First-principles data

r2SCAN run on HfMnSi (201) surface (Pnma) finished: specific surface energy = 2.37 J/m^2
r2SCAN+rVV10 run on In7AlAs8 (F-43m) finished: minimum optical phonon frequency at q = 0 = 42 cm-1, highest zone-centre vibrational frequency including the LO shift = 327 cm-1, maximum principal static relative permittivity = 14.7
r2SCAN+rVV10 run on 2H-SnS2 (P-3m1) finished: crystal density = 4.39 g/cm3, energy relative to competing phases = -86 meV/atom, atomization energy per atom = 3.73 eV atom⁻¹; vs expt.: density = 4.49 g/cm³, cohesive energy = 3.49 eV per atom (heats of formation)
r2SCAN run on Li₃Ni₇P₄ (C2/m) finished: intraband plasma energy at the r2SCAN level = 2.72 eV, r2SCAN resistivity of a square wire of width 8 nm at room temperature = 47.1 micro-ohm cm, Ziman resistivity ρe-ph at T = 77 K (r²SCAN) = 4.95 micro-ohm cm, Drude relaxation time at room temperature (r2SCAN) = 16.1 fs, temperature coefficient of resistivity (TCR) due to electron-phonon scattering at room temperature, calculated with r2SCAN = 0.389 % per K, resistivity anisotropy ρ_max/ρ_min = 2.05
r2SCAN run on VFe₄Co (10-14) surface (P3m1) finished: specific surface energy = 2.78 J/m^2
r2SCAN, for the best-conducting or the mean polarisation run on LaCoSiN (P4/nmm) (remark: above a zero of ε1 at 2.04 eV that is too damped to count) finished: lowest plasmon energy (best-conducting or mean polarization) = 13.90 eV
r2SCAN run on ScCoAl (Amm2) finished: E_form = -0.44 eV atom⁻¹
HSE06 run on AlAsO3 (Pnma) finished: calculated bandgap = 4.89 eV
r2SCAN run on LuZr₂N₃ (P-3m1) finished: net spin moment = 0.00 μB per atom
HSE06 run on zinc-blende GaSb, temperature: 300 finished: largest eigenvalue of the κl tensor at room temperature (HSE06 + BTE) = 39.48 W/m·K, directionally averaged lattice thermal conductivity κL of the isotopically pure crystal at room temperature from the HSE06 phonon BTE = 40.44 W/m·K, fraction of the scattering of heat-carrying phonons arising from four-phonon (4ph) processes in an HSE06 Boltzmann transport calculation at room temperature = 20.3 %, mean free path above which phonons carry half of the heat at room temperature (Boltzmann transport, HSE06) = 675.3 nm, aa component of the lattice thermal conductivity tensor at room temperature (phonon Boltzmann equation, DFT-HSE06) = 39.48 W/m·K, lattice thermal conductivity along the b axis at room temperature from the Boltzmann transport equation with HSE06 = 39.48 W/m·K; vs expt.: thermal conductivity = 0.33 W/(cm K) (zincblende)
HSE06 run on Sc₄In₂O₉ (P-3c1) finished: average volume per atom = 12.0 Å^3/atom
r2SCAN run on ScSn₂ (Cmcm) finished: average volume per atom = 23.6 Å^3/atom
r2SCAN run on MgSb₂O₆ (P-31m) finished: energy separation to the next conduction band at the CBM = 3.39 eV, smallest energy separation to the next band among states near the valence band maximum = 0.00 eV, mh* along the lightest direction = 1.57 m_0, hole effective mass in the heaviest direction = 13.4 m_0, energy separation between the VBM and the opposite-spin valence band edge = 0.00 eV, VB1–VB2 splitting at the VBM = 0.67 eV
HSE06 run on Bi₃MoO₇ (C2) finished: calculated bandgap = 2.00 eV
r2SCAN run on Zr₅CuIn₃ (P-62m) finished: crystal density = 7.43 g/cm3, energy relative to competing phases = 36 meV/atom, atomization energy per atom = 4.73 eV atom⁻¹, DOS(EF) = 0.82 per eV per atom
QSGW with the vertex run on beta-TaON (P2₁/c) finished: fundamental gap from vertex-corrected quasiparticle self-consistent GW = 3.49 eV, Eg^dir (QSGW + vertex) = 3.74 eV; vs expt.: band gap = 2.5 eV, smallest direct gap = 2.67 eV (powder, optical)
HSE06 run on BaCaTe4 (P4/nbm) finished: calculated bandgap = 0.88 eV
r2SCAN run on NaNdMo₂O₈ (I-4) finished: G = 37 GPa, Young's modulus (Y) = 95 GPa
r2SCAN run on barium monoferrite (BaFe2S4) (I4/m) finished: E_form = -1.17 eV atom⁻¹
r2SCAN with the gap of HSE06, with independent particles run on Sc₂IrO₆ (P321), gap: HSE06, wavelength: 329, period: 90, width: 27, height: 135 finished: thin-film refractive index (n) at λ = 329 nm = 2.51, film extinction coefficient at 329 nm = 1.24
r2SCAN+U+rVV10 run on ZrGeO₃ (R-3) finished: lattice thermal conductivity along the most conductive direction at room temperature (BTE, r2SCAN+U) = 8.38 W/m·K
r2SCANh run on Ca₃CdO₄ (Cmmm) finished: average volume per atom = 13.5 Å^3/atom
r2SCAN run on elpasolite Cs₂KInF₆ finished: crystal density = 4.47 g/cm3, energy relative to competing phases = -39 meV/atom, atomization energy per atom = 4.01 eV atom⁻¹
HSE06 run on monoclinic Na₃ScF₆ finished: calculated minimum direct band gap = 9.37 eV